Simulation summary

WTiP2Cl2 (P-6m2) | rev-vdW-DF2 | density 5.840 g/cm³ | avg. NN distance rNN 2.537 Å | cell parameter a 3.002 Å | unit cell dimension c 13.28 Å | average distance from the Ti site to its 6 nearest neighbors 2.540 Å
LiFePO4 (Pnma) | GGA-PBEsol | V/N 10.2 Å3/atom; vs experiment: volume 10.40 Å³/atom (293 K, diffraction)
boron phosphate (BPO4) (P3_221), at p = 15 GPa | GGA-PBE | computed band gap Eg 7.73 eV
V2CoNa2O7 (P-42_1m) | PBE+U | cell parameter a 8.389 Å | unit cell dimension c 5.206 Å
Mo3Ir (Pm-3n), +1.5% biaxial strain in the (110) plane, other dimensions held | r²SCAN | avg. NN distance rNN 2.580 Å | shortest center-to-vertex distance in the Ir coordination polyhedron 2.790 Å | maximum first-shell Ir–neighbour separation r_max 2.817 Å
ReMoO6 (P4/mmm), +2% biaxial strain in the (001) plane | GGA-PBEsol | near-Fermi-level density of states (DOS, window half-width ≈ 0.2 eV) 0.165 states/eV per atom | mean in-plane stress σ∥ (positive = tensile) 11.81 GPa
TiZrHfN3 (P3m1), under uniaxial strain of +1% in the [0001] direction | PET-MAD-S 1.6 (machine-learned potential) | V/N 11.2 Å3/atom
MoW2GeSi5 (Cm) | GGA-PBEsol | E_f -0.42 eV atom⁻¹
SnCeO4 (C2/c) | SevenNet-0 (machine-learned potential) | compression modulus 138 GPa
MoSi3C4 (P3m1) | MS2 | near-Fermi-level density of states (DOS, window half-width ≈ 0.2 eV) 0.213 states/eV per atom
AlGa3N2As2 (Cmm2) | GGA-PBEsol | near-Fermi-level density of states (DOS, window half-width ≈ 0.2 eV) 0.134 states/eV per atom
ordered W0.125Mo0.875N (P3m1), under biaxial strain of +1% in the (0001) plane | DFT-LDA | near-Fermi-level density of states (DOS, window half-width ≈ 0.4 eV) 0.379 states/eV per atom
W2V2SeTe7 (Pm) | PET-MAD-S 1.6 (machine-learned potential) (remark: doubtful: it includes the strain energy of another functional's geometry) | E_f -0.29 eV atom⁻¹
CoAgCu6 (P4/mmm), -3% biaxial strain in the (001) plane | EAM (force field) | V/N 12.4 Å3/atom
GeAl2SiO6 (P-6m2), at p = 3 GPa | GGA-PBE | cell parameter a 3.166 Å | unit cell dimension c 12.07 Å | density 3.973 g/cm³ | avg. NN distance rNN 1.868 Å | average distance from the Ge site to its 3 nearest neighbors 1.828 Å
Ag6BiSbSe6 (R3), +1.5% shear strain between [11-20] and [1-100] | GGA-PBE | mh* (harmonic average over directions) 0.476 m₀ | strain energy 0.214 meV atom⁻¹ | shear stress 0.179 GPa
cubic LaAlO3 (Pm-3m), +3% uniaxial strain along [110], other dimensions held | HSE | computed smallest direct gap 4.705 eV; vs experiment: unstrained LaAlO3 (perovskite, R-3c): band gap 5.6 eV
Bi2TaNbO8 (Pm) | HSE06@PBE | computed smallest direct gap 4.073 eV
Zr10AlGaSi6 (P-31m) | PET-MAD-S 1.6 (machine-learned potential) | E_f -0.79 eV atom⁻¹
NiPdSi (F-43m) | GGA-PBEsol | frequency of the lowest Γ-point optical mode (negative values denote imaginary frequencies) 211.4 cm⁻¹
Pb2SbNbO6 (Pmm2) | rVV10 | density 7.173 g/cm³ | avg. NN distance rNN 2.075 Å | cell parameter a 4.004 Å | b 8.085 Å | unit cell dimension c 5.186 Å | average distance from the Sb site to its 5 nearest neighbors 2.238 Å
GaMn (P4/mmm), lattice parameters set to TiGa values | PET-OMat-S (machine-learned potential) | frequency of the lowest Γ-point optical mode (negative values denote imaginary frequencies) 127.4 cm⁻¹
Ni2AlCo (R3m) | PET-OMat-S (machine-learned potential) | V/N 11.5 Å3/atom
PbSiGe2 (Cm) | PET-OMat-S (machine-learned potential) | E_f 0.21 eV atom⁻¹